Simulation summary

1. rhombohedral AlLuO₃ (space group R3̄c): GGA-PBE mean electronic dielectric constant ε∞ 4.072, orientationally averaged refractive index in the long-wavelength limit 2.018, ne − no -0.042; vs experiment: AlLuO3 (Pnma): refractive index 1.94 (single crystal, at 365 nm, Ce-activated)
2. trigonal AlGaInP₃ (space group P3m1): GGA-PBEsol (remark: doubtful) mean electronic dielectric constant ε∞ 10.05
3. cubic Cl₆Cs₂InLi (space group Fm3̄m): GGA-PBEsol mean electronic dielectric constant ε∞ 3.218, orientationally averaged refractive index in the long-wavelength limit 1.794, ne − no 0.000
4. Al3BAs4 (space group P-43m): GGA-PBE (remark: doubtful) mean electronic dielectric constant ε∞ 10.91, orientationally averaged refractive index in the long-wavelength limit 3.304
5. ferroelectric NNaO₂: GGA-PBE mean electronic dielectric constant ε∞ 2.206, orientationally averaged refractive index in the long-wavelength limit 1.485; vs experiment: refractive index 1.3353 (orthorhombic, at 1064 nm, least principal value)
6. cubic F₃Sc (space group Pm3̄m): LDA mean electronic dielectric constant ε∞ 2.262, orientationally averaged refractive index in the long-wavelength limit 1.504, ne − no 0.000; vs experiment: refractive index 1.4 (single crystal, refractometry at 589 nm)
7. orthorhombic Bi₂BrIO₂ (space group Pmn2₁): GGA-PBEsol mean electronic dielectric constant ε∞ 7.474, orientationally averaged refractive index in the long-wavelength limit 2.734
8. monoclinic Mo₂S₆W (space group Cm): PBE+D3(BJ) (remark: doubtful) mean electronic dielectric constant ε∞ 12.63, orientationally averaged refractive index in the long-wavelength limit 3.554
9. BaSrTi2O6 (space group Fm-3m): GGA-PBE mean electronic dielectric constant ε∞ 6.554, orientationally averaged refractive index in the long-wavelength limit 2.560, ne − no 0.000; vs experiment: Ba0.5Sr0.5TiO3 (alloy, Pm-3m): electronic permittivity 5.43 (298 K, square of refractive index, film deposited at 25% OMR, refractive index squared); Ba0.5Sr0.5TiO3 (alloy, perovskite, Pm-3m): refractive index 2.19 (film, at 850 nm, average over 800-900 nm, Swanepoel envelope)
10. monoclinic NbO₈TaY₂ (space group C2): GGA-PBEsol mean electronic dielectric constant ε∞ 4.817, orientationally averaged refractive index in the long-wavelength limit 2.195
11. cubic S₃TeZn₄ (space group P4̄3m): GGA-PBEsol (remark: doubtful) mean electronic dielectric constant ε∞ 6.962
12. Ga4P3As (space group Cm): r²SCAN mean electronic dielectric constant ε∞ 9.830, orientationally averaged refractive index in the long-wavelength limit 3.135